{"formula": "corundum-type In2O3", "sg": "R-3c", "observed": "highest zone-centre phonon = 590.3 cm⁻¹ (powder, room-temperature Raman scattering)", "xc": "r2SCAN+D3(BJ)", "remark": "without LO-TO splitting", "maximum zone-center phonon frequency (no LO-TO splitting) [cm-1]": 618}
{"formula": "PbWS2Se2", "sg": "P2/m", "xc": "LDA", "ΔEf [eV per atom]": -0.46}
{"formula": "CeNO4", "sg": "Cmcm", "case": "-1.5% uniaxial strain along [100]", "xc": "MACE-MPA-0 (machine-learned potential)", "strain energy per atom [meV/atom]": 0.467, "stress along the uniaxial loading direction (positive for tension) [GPa]": -0.639}
{"formula": "CoPd3Si4", "sg": "P4mm", "xc": "PBE", "crystal density [g/cm^3]": 7.452, "⟨dNN⟩ [angstrom]": 2.419, "lattice parameter along the a axis [angstrom]": 3.303, "unit-cell parameter c [angstrom]": 10.02, "⟨dNN⟩ (Co site, 6-fold coordination) [angstrom]": 2.434}
{"formula": "Hf2ZrO6", "sg": "P-3m1", "xc": "GW (G0W0 from PBE)", "calculated band gap Eg [eV]": 5.15}
{"formula": "MnNi2GaSn", "sg": "Pnma", "xc": "PBE", "lattice parameter along the a axis [angstrom]": 6.827, "lattice parameter b [angstrom]": 5.272, "unit-cell parameter c [angstrom]": 8.287}
{"formula": "MgO", "case": "sheet", "xc": "rVV10", "E_vac − E_CBM [eV]": 1.97}
{"formula": "Hf4AlN3", "sg": "P63/mmc", "xc": "PET-OMat-S (machine-learned potential)", "lowest q = 0 optical phonon frequency ν_opt (minus sign if imaginary) [cm-1]": 35.37}
{"formula": "Fe3AlH", "sg": "Pm-3m", "xc": "PBEsol", "magnetic moment [μ_B/atom]": 1.22}
{"formula": "EuBi3", "sg": "P4/mmm", "case": "+0.75% biaxial strain in the (001) plane", "xc": "PBEsol", "electronic density of states near the Fermi level (within about 0.4 eV) [states/eV per atom]": 1.123, "maximum site-projected spin moment [Bohr magnetons]": 6.802}
{"formula": "ScTaCl8", "sg": "P2", "xc": "PBE", "remark": "doubtful", "direction-averaged hole mass mh (harmonic mean) [m0]": 2.136}
{"formula": "Mg3ZnO4", "sg": "Pm-3m", "xc": "r2SCAN+D4", "average volume per atom [A^3/atom]": 9.3}